Calculated properties

GaAlNSb (space group Pmc21); DFT (PBEsol); lowest optical-branch frequency at the BZ center (negative for an imaginary mode) 43.69 cm⁻¹
KLi2CuO2 (space group I4/mmm); r2SCAN meta-GGA; E_f -1.4 eV atom⁻¹
IrAuSn4 (space group P4/mmm); r2SCAN meta-GGA; density of states N(E) averaged over approximately E_F ± 0.4 eV 0.390 states/eV per atom
AuInPd2 (space group P4mm); MACE-MPA-0 (machine-learned potential); E_f -0.3 eV atom⁻¹
KRbH2F4 (space group I422); DFT (PBEsol); lowest optical-branch frequency at the BZ center (negative for an imaginary mode) 82.16 cm⁻¹; average ε_∞ 1.967; direction-averaged n(0) 1.403; refractive index difference n_e − n_o -0.019
Mg2CdZnTe4 (space group Pmm2); evGW0@r2SCAN; calculated smallest direct gap 2.811 eV
Sn5C (space group P-6m2); DFT (PBEsol); calculated electronic band gap 0.0 eV
Mg2Cd3ZnTe6 (space group C222); DFT (PBEsol); incompressibility 41 GPa
1T-VSe2; PBEsol+DMFT; max. long-lived d moment (PM state) 0.627 μ_B; largest unscreened (instantaneous) d-shell local moment 1.931 μ_B; quasi-particle mass in units of the bare band mass 1.616
WCo2GeSi2 (space group P4mm); HISS; density of states N(E) averaged over approximately E_F ± 0.2 eV 0.347 states/eV per atom
A15 V3Co; HSE06 hybrid DFT (remark: doubtful: it includes the strain energy of another functional's geometry); E_f -0.1 eV atom⁻¹
Cu2SnSb (space group R3m), using the Au2SnSb cell parameters; r2SCAN meta-GGA; avg. NN distance r_NN 2.683 Å; average nearest-neighbor distance at the 7-coordinate Cu site 2.861 Å
Sc2InGaO6 (space group P-3m1); r2SCAN+D3(BJ); V/N 12 Å³ per atom
NaAgIn2S4 (space group I-4), using the NaAgGa2S4 cell parameters; HSE06 hybrid DFT; calculated smallest direct gap 2.467 eV
MgZn2O3 (space group P3m1); r2SCAN meta-GGA; V/N 12 Å³ per atom
brannerite-type MnV2O6; r2SCAN meta-GGA (remark: without LO-TO splitting); top zone-centre optical mode 842 cm⁻¹
RbBrF2 (space group R-3m), (0001)-plane biaxial strain: -0.75%; HSE06 hybrid DFT; calculated smallest direct gap 4.664 eV; strain energy per atom 0.160 meV per atom; average in-plane stress (tensile positive) -0.127 GPa
Sr3InO (space group Pm-3m), (001)-plane biaxial strain: -2%; r2SCAN meta-GGA; V/N 28 Å³ per atom
BePbZn2S4 (space group I-42m); HSE06 hybrid DFT; lowest optical-branch frequency at the BZ center (negative for an imaginary mode) 67.72 cm⁻¹
Au2SbAsS4 (space group P1), (010)-plane biaxial strain: -3%; r2SCAN meta-GGA (remark: without LO-TO splitting); top zone-centre optical mode 412 cm⁻¹
Ca2HfTiSb4 (space group P2/m); MACE-MPA-0 (machine-learned potential); lowest optical-branch frequency at the BZ center (negative for an imaginary mode) 51.07 cm⁻¹
MgTiNiCu (space group F-43m); MACE-MPA-0 (machine-learned potential); shear modulus (VRH average) 36.75 GPa; Hill-averaged Young's modulus 98.87 GPa; c11 132.0 GPa; c12 93.62 GPa; c44 56.71 GPa; polycrystalline Poisson's ratio ν (Hill average) 0.345
CdO (space group R3m); DFT (PBEsol) (remark: without LO-TO splitting); top zone-centre optical mode 443 cm⁻¹ [lab value: CdO (rocksalt, Fm-3m): highest zone-centre phonon = 262 cm⁻¹ (infrared measurements)]
NaMgAu2In2 (space group P-3m1); HSE06 hybrid DFT; density of states N(E) averaged over approximately E_F ± 0.2 eV 0.239 states/eV per atom; shear modulus (VRH average) 20.75 GPa; Hill-averaged Young's modulus 55.19 GPa; c11 118.0 GPa; c12 73.01 GPa; c13 28.00 GPa
Y2GaAl (space group P4/mmm); PET-OMAD-S (machine-learned potential); E_f -0.5 eV atom⁻¹
Ta2NbN3 (space group P-62c); r2SCAN meta-GGA; density of states N(E) averaged over approximately E_F ± 0.4 eV 0.116 states/eV per atom; Γ-point frequency of the computational cell's topmost phonon branch 685.4 cm⁻¹; energy relative to the composition-weighted average of TaN and NbN in their P-62m forms 0.376 meV per atom
ScAuF6 (space group R-3); HSE06 hybrid DFT; V/N 16 Å³ per atom
VCo3S4 (space group P-43m); rSCAN; calculated electronic band gap 0.0 eV
CaZrP2O8 (space group P-3m1); DFT-LDA; c33 137.0 GPa; c44 55.04 GPa; polycrystalline Poisson's ratio ν (Hill average) 0.290; polycrystalline longitudinal elastic wave velocity v_l 6.829 km s⁻¹; polycrystalline shear wave velocity 3.712 km s⁻¹; Debye temperature Θ_D from the average sound velocity 529.3 K
zinc-blende ScN; r2SCAN meta-GGA; Γ-point frequency of the computational cell's topmost phonon branch 619.4 cm⁻¹
Li4IClBr2 (space group I-4); SevenNet-l3i5 (machine-learned potential); V/N 26 Å³ per atom
B5PAsSb3 (space group R3m), (10-10)-plane biaxial strain: +1.5%; CHGNet 0.3.0 (machine-learned potential); V/N 16 Å³ per atom